Simulation summary

1. Pt2ScLuSb2 [#115]: Meep, on r²SCAN with the gap of HSE06 wire-grid polarisation extinction ratio for 365 nm light 39.6 dB, 365 nm transmittance as a wire-grid polarizer 63 %
2. rippite (NbKSi2O7): r²SCAN average volume per atom 14.2 Å3/atom [experiment: volume = 14.13 Å³/atom (diffraction)]
3. BeGa2SnAs4 [I-4]: HSE calculated direct band gap 1.43 eV, calculated electronic band gap E_g with SOC included 1.16 eV
4. Mn2GaAlSi2 [P4mm]: HSEsol calculated band gap 1.54 eV
5. PrBr2 [#139]: Meep, on r²SCAN wire-grid polarisation extinction ratio for 193 nm light 35.1 dB, 193 nm transmittance as a wire-grid polarizer 19 %
6. layered perovskite lanthanum dititanate [#4]: r²SCANh calculated direct band gap 4.24 eV, calculated electronic band gap E_g with SOC included 4.21 eV, mass density 5.80 g/cm^3, energy above the lowest-energy combination of other phases -27 meV per atom [experiment: band gap = 3.8 eV (monoclinic perovskite), optical gap = 4.05 eV (from a Tauc plot, at an unstated temperature, by diffuse reflectance, on a powder), density = 5.78 g/cm³ (monoclinic layered perovskite, theoretical density from unit cell)]
7. BiSbAsTe3SI [R3m]: r²SCAN+rVV10 formation energy -0.20 eV/atom
8. MnCd3O4 [#139]: r²SCAN+U r2SCAN+U full-QHA orientation-averaged linear expansion coefficient α_L(300 K) 14.8 ×10⁻⁶ K⁻¹, fraction of the positive contribution to thermal expansion canceled by modes with negative Grüneisen parameters at 300 K (r2SCAN+U) 0.00 %
9. magnesium antimonide [#10], (001) face: r²SCAN ionisation energy 4.33 eV [experiment: Mg3Sb2 (P-3m1): ionisation energy = 3.8 eV (photoemission threshold)]
10. Al5CuMo2 [#115], gap: HSE06, wavelength: 365, period: 100, width: 30, height: 150: Meep, on r²SCAN wire-grid polarisation extinction ratio for 365 nm light 50.9 dB, 365 nm transmittance as a wire-grid polarizer 60 %
11. Ti5B4C3 [#166]: r²SCAN Drude plasma frequency calculated with r2SCAN 3.29 eV, 300 K resistivity of 8-nm-wide square nanowires calculated with the r²SCAN functional 32.9 μΩ·cm, r2SCAN electron-phonon resistivity at 77 K in the Ziman approximation 0.32 μΩ·cm, Drude relaxation time at 300 K (r2SCAN) 40.3 fs, r2SCAN relative temperature coefficient of the electron-phonon resistivity, d(ln ρ)/dT, at 300 K 0.550 % per K, r2SCAN electrical resistivity anisotropy ratio (max/min) 1.18
12. Cu2Pd3 [#139]: r²SCAN magnetic moment 0.00 μB/atom
13. Zr3GeO8 [#121]: r²SCAN, averaged at 300 K, over all directions mean hole effective mass m_h* 2.64 m0
14. Sn2Al7GeSiSb7 [#156], temperature: 300: r²SCAN+rVV10 highest principal lattice thermal conductivity (LTC) at 300 K from an r2SCAN phonon BTE calculation 40.24 W m⁻¹ K⁻¹, isotopically pure average lattice thermal conductivity at 300 K (r2SCAN, BTE) 37.97 W m⁻¹ K⁻¹, r2SCAN BTE 4ph share of heat-carrying phonon scattering at T = 300 K 16.3 %, phonon mean free path at which the normalized cumulative κ_L reaches 0.5 (BTE with r2SCAN, T = 300 K) 531.3 nm, a-axis lattice thermal conductivity at 300 K (r2SCAN, phonon BTE) 40.24 W m⁻¹ K⁻¹, r2SCAN lattice thermal conductivity κ_L in the b direction at 300 K from the phonon Boltzmann equation 40.24 W m⁻¹ K⁻¹
15. Pt5Zn4Ga [Cmmm], (100) surface: r²SCAN+rVV10 surface energy 1.99 J m⁻²
16. FeMn10Ge9N20 [#82]: r²SCAN mass density 5.48 g/cm^3, energy above the lowest-energy combination of other phases 15 meV per atom, E_coh 4.58 eV/atom, D(E_F) 0.05 per eV per atom
17. Hg2Sn [P-3m1]: r²SCAN+rVV10 plasma frequency ω_p along a 7.47 eV, unscreened plasma frequency along b 7.47 eV, ω_p,c 8.33 eV, largest plasma energy ħω_p along any direction 8.33 eV
18. Nb3La3Sr2O14 [#5]: HSE calculated direct band gap 4.66 eV
19. Mo2Zr2C3 [#12], (201) face: r²SCAN work function 3.78 eV
20. 4Hb-tantalum disulfide [#194]: r²SCAN, from the Fermi surface average Drude plasma frequency 3.53 eV
21. CoLaSb2 [#129]: DFT-LDA (remark: the magnetic order is undecided) largest local moment 0.70 Bohr magnetons, saturation magnetization 0.00 T, magnitude of the spin polarisation P at the Fermi energy 0.00 %, energy advantage of parallel spin alignment over the best alternative arrangement 0.0 meV per magnetic atom
22. Ga2PSe [#186]: r²SCAN+rVV10 average volume per atom 22.3 Å3/atom
23. ScSbS3 [#11]: r²SCAN+rVV10 average volume per atom 23.2 Å3/atom
24. Ti7La4Pb4O24 [#64]: r²SCANh electronic dielectric constant 5.29, frequency of the lowest-lying optic mode at the zone centre -125 1/cm, frequency of the highest optical mode at the Γ point (LO–TO splitting included) 907 1/cm
25. GaAcN2 [#19]: r²SCAN G-modulus 49 GPa, elastic modulus 130 GPa
26. InAgP4S6 [#143], (0001) face: r²SCAN (remark: perhaps lowered by a distortion) surface energy 0.03 J m⁻²
27. Hg6TeO6F6 [#148]: r²SCAN formation energy -1.09 eV/atom
28. Hf10CuGa2Sb5 [Cm]: r²SCAN+rVV10 formation energy -0.62 eV/atom
29. In4Ag2Se7 [#5]: r²SCAN+rVV10 formation energy -0.57 eV/atom
30. cobalt sulfarsenide [#31]: r²SCAN+rVV10 G-modulus 113 GPa, elastic modulus 269 GPa
31. TaCo4Ga3 [P4/mmm]: Meep, on r²SCAN contrast for dense lines and spaces on the mask 94.8 %, two-pitch best-focus delta of the mask 6.4 nm
32. RuTiTe [#216], (110) face: r²SCAN+rVV10 surface energy 1.63 J m⁻²